Simulation summary

compound	symmetry	system	method	remark	result	measured
CaPbTi2O6	#121	-	MS2	doubtful	hole mass (harmonic mean over directions) 0.976 m_e	-
lithium tetrathiophosphate	#121	-	PBE	-	volume 20 Å³/atom	-
lead ferrotantalate	#225	+3% [111] uniaxial strain, lateral dimensions fixed	r2SCAN	not the ground state	net magnetic moment 0.5 μB/atom	-
W2SSe3	-	two-dimensional crystal, uniaxially strained in-plane by +3%, normal to a shortest lattice vector, remaining dimensions unchanged	r2SCAN	doubtful	ionization energy 5.3 eV	-
indium monoarsenide	-	-	r2SCAN	-	bulk modulus 57 GPa	bulk modulus 58 GPa
MnCo2Ga	Fm-3m	on the lattice of MnCo2Sb	revPBE	-	net magnetic moment 1.1 μB/atom	unstrained MnCo2Ga (cubic Heusler, Fm-3m): saturation moment per atom 1.01 μB
Bi2TiAlO6	#225	6 GPa	r2SCAN	doubtful	density of states within about 0.2 eV of the Fermi level 0.337 states/eV per atom	-
GaAlN2	P3m1	+0.8% biaxial strain in the (0001) plane	PBEsol	-	volume 11 Å³/atom	-
Cu2SbBr	#156	fixed Cu2AsBr cell	PBE+D3(BJ)	-	density of states within about 0.4 eV of the Fermi level 0.344 states/eV per atom	-
Cd2Zn8S8TeSe	Pm	-	PET-OMat-S (machine-learned potential)	-	volume 23 Å³/atom	-
Rb2PbO3	#63	-	AM05	-	mean electron effective mass 0.44 m_e	-
PtNi5	P2/m	-	PBE	-	net magnetic moment 0.6 μB/atom	-
AuPdSn2	#164	fixed AuInSn2 cell	LDA	-	mean distance to the nearest neighbour 2.899 Å; mean distance from the Pd site to its 8 nearest neighbours 2.899 Å	-
BaSrMn2O6	P4/mmm	-	MACE-MPA-0 (machine-learned potential)	not the ground state; without LO-TO splitting	highest zone-center phonon frequency 381 cm-1	-
CsBa2PBr2	#187	-	PBEsol+D3(BJ)	-	volume 37 Å³/atom	-
Ga2CS	#156	-	PBE	doubtful	lattice constant a 3.536 Å; mean distance to the nearest neighbour 2.107 Å; shortest distance from S to its first shell of neighbours 2.373 Å; longest distance from S to its first shell of neighbours 2.373 Å	-
sodium monosulfide	#194	-	PBE	-	energy relative to the Fm-3m structure 104.5 meV/atom	-
antifluorite Rb2S	Fm-3m	-	PBEsol	-	Poisson's ratio (Hill average) 0.302; longitudinal speed of sound in a polycrystal 3.083 km/s; transverse speed of sound in a polycrystal 1.641 km/s; elastic Debye temperature 162.8 K	-
SrLaFeO4	Cmcm	-	PBEsol	doubtful	largest spin moment on one atom 2.824 μB	SrLaFeO4 (K2NiF4 type, I4/mmm): ordered moment 4.96 μB (single crystal, for Fe)
rock-salt aluminium nitride	-	(110) in-plane biaxial strain of -1.5%	MEAM (force field)	-	lowest optical phonon at the zone centre (negative if imaginary) 453.0 cm⁻¹	-
HgZnS2	#156	-	Stillinger-Weber (force field)	-	shear modulus (Hill average) 28.08 GPa; Young's modulus (Hill average) 76.04 GPa; elastic constant C11 130.3 GPa; elastic constant C12 67.34 GPa; elastic constant C13 63.87 GPa; elastic constant C33 130.1 GPa	-
ZrSiC2	Cm	-2% uniaxial strain along [001]	PBE	-	theoretical band gap 0.2 eV	-
MoMnO4	#65	5 GPa	LDA	-	density of states within about 0.2 eV of the Fermi level 0.507 states/eV per atom; spin polarisation near the Fermi level -42.43 %; largest spin moment on one atom 1.954 μB	-
In2Ga2SSe3	#156	(0001) in-plane biaxial strain of -2%	vdW-DF	-	theoretical band gap 1.0 eV	-